With DFT-r2SCAN, we obtain for the Mn-Mo-Ir compound MnMoIr6 [P-6m2] (1 + 1 superlattice) a density of states within about 0.4 eV of the Fermi level of 0.735 states/eV per atom, a spin polarisation near the Fermi level of 37.36 % and a largest spin moment on one atom of 3.512 μB.
Calculations on the Nb-Ni-Pt compound NbNiPt [Pmmm] (1 + 1 superlattice) with DFT-r2SCAN yield a calculated band gap of 0.0 eV.
Calculations on the Ir-Co-Ni compound IrCo2Ni2 [P4/m] (1 + 1 superlattice) with DFT-r2SCAN yield a density of states within about 0.4 eV of the Fermi level of 0.889 states/eV per atom, a spin polarisation near the Fermi level of -51.34 % and a largest spin moment on one atom of 1.964 μB.
With DFT-PBEsol, we obtain for AgAuCu2Co2Sn2 [Pmmm] (2 + 2 superlattice) a volume of 15 Å³ per atom.
Calculations on ordered In0.5Ga0.5VO4 [P2] (1 + 1 superlattice) with DFT-PBEsol yield an energy of formation of -2.1 eV per atom.
Calculations on Fe2PtPdGe2 (iron platinum palladium germanide) [P4mm] with PET-OMat-S (machine-learned potential) yield an energy of formation of -0.2 eV per atom.
Calculations on Os2MnCoSn8 [P4212] (2 + 2 superlattice) with SevenNet-0 (machine-learned potential) yield a volume of 20 Å³ per atom.
Calculations on CePt4 [I4/mmm] with LDA+SOC yield an energy of formation of -0.5 eV per atom.
Calculations on 3R-TaS2 [R3m] with rVV10 yield an energy of formation of -1.2 eV per atom. Measurements on TaS2 (P63/mmc) find a formation enthalpy of -354 kJ/mol, or -1.223 eV/atom (powder, Kubaschewski's thermochemical tables).
With PET-OMat-S (machine-learned potential), we obtain for the Ta-Mo-Co-Rh compound TaMoCoRh [Pmmm] an elastic Debye temperature of 352.7 K.
With MACE-MPA-0 (machine-learned potential), we obtain for SrSbO2Br [P21/m] a volume of 23 Å³ per atom.
Calculations on TiCoB3 (titanium cobalt boride) [Cmcm] with rVV10 yield a calculated band gap of 0.0 eV.
Calculations on CsGdSeS [P2/m] (1 + 1 superlattice) with HSE12s yield a net moment of 1.8 μB per atom.
Calculations on HfAuGeSi [P4/nmm] with DFT-PBEsol yield a density of states within about 0.4 eV of the Fermi level of 0.404 states/eV per atom.
Calculations on Ta6AgAu [P4/mmm] (1 + 1 superlattice) with DFT-PBEsol yield a calculated band gap of 0.0 eV.
Calculations on TiGeO4 [P21] (4 + 4 superlattice) with DFT-r2SCAN yield a volume of 17 Å³ per atom.
Calculations on the Fe-Ir-Co compound FeIr2Co [P4/mmm] with HISS yield a density of states within about 0.4 eV of the Fermi level of 0.534 states/eV per atom, a spin polarisation near the Fermi level of 0.04 % and a largest spin moment on one atom of 3.530 μB.
With DFT-r2SCAN, we obtain for Hf2CdC (hafnium cadmium carbide) [Cmcm] a density of states within about 0.4 eV of the Fermi level of 0.347 states/eV per atom.
With PET-OMAD-S (machine-learned potential), we obtain for HfNbCS [P-6m2] a volume of 14 Å³ per atom.
Calculations on In3Ga3As2Sb4 [C222] (2 + 2 superlattice) with DFT-PBEsol yield an energy of formation of 0.0 eV per atom.
Calculations on CdAs2 [I4122] with optB88-vdW yield an energy of formation of -0.1 eV per atom. Measurements on it find a formation enthalpy of -0.0607 eV/atom (298 K).
Calculations on AgCuAuI2Br2 [P-4] (2 + 2 superlattice) with PBEsol+DMFT yield a largest lasting moment of a d shell in the paramagnet of 0.002 μB, a largest instantaneous moment of a d shell of 0.140 μB and a mass enhancement of the quasiparticles of 1.000.
With DFT-r2SCAN, we obtain for the Ag-Cu-Au-In compound AgCu3Au3In [P-6m2] (1 + 1 superlattice) a calculated band gap of 0.0 eV.
Calculations on the Nb-Ru-Co compound Nb2RuCo3 [R-3m] with DFT-r2SCAN yield a density of states within about 0.4 eV of the Fermi level of 1.365 states/eV per atom.
With DFT-r2SCAN, we obtain for Cu3AsSe2S2 [P-42m] (2 + 2 superlattice) a density of 5.119 g/cm³, a mean distance to the nearest neighbour of 2.316 Å, a lattice constant a of 5.402 Å, a lattice constant c of 10.84 Å, a mean distance from S to its 4 nearest neighbours of 2.292 Å and a mean distance from Se to its 4 nearest neighbours of 2.396 Å.
With TASK, we obtain for Cu2Ni2InSb [Imm2] (1 + 1 superlattice) a density of states within about 0.4 eV of the Fermi level of 0.549 states/eV per atom.
With rev-vdW-DF2, we obtain for a sheet of MgSnSi2O6 (remark: doubtful) an ionization potential of 5.0 eV.
Calculations on PbO (lead oxide) [Pmn21] with r2SCAN+rVV10 yield a calculated band gap of 2.0 eV. Experiment gives PbO (tetragonal alpha-PbO, P4/nmm) a band gap of 1.9 eV (optical measurement).
With MS2, we obtain for the Ag-Au compound AgAu [Pbcm] (2 + 2 superlattice) a calculated band gap of 0.0 eV.
With DFT-r2SCAN, we obtain for Sr2Pd4ZnGe3 (strontium palladium zinc germanide) [P-4m2] a density of states within about 0.4 eV of the Fermi level of 0.490 states/eV per atom.
With PET-OMat-S (machine-learned potential), we obtain for the W-Rh compound WRh [Pmma] a volume of 15 Å³ per atom.
Calculations on the Ti-Ni-Pt compound Ti4NiPt [P4/mmm] (1 + 1 superlattice) with PET-OMat-S (machine-learned potential) yield a shear modulus (Hill average) of 54.36 GPa, a Young's modulus (Hill average) of 144.9 GPa, a Poisson's ratio (Hill average) of 0.333, a longitudinal speed of sound in a polycrystal of 5.204 km/s, a transverse speed of sound in a polycrystal of 2.605 km/s and an elastic Debye temperature of 349.8 K.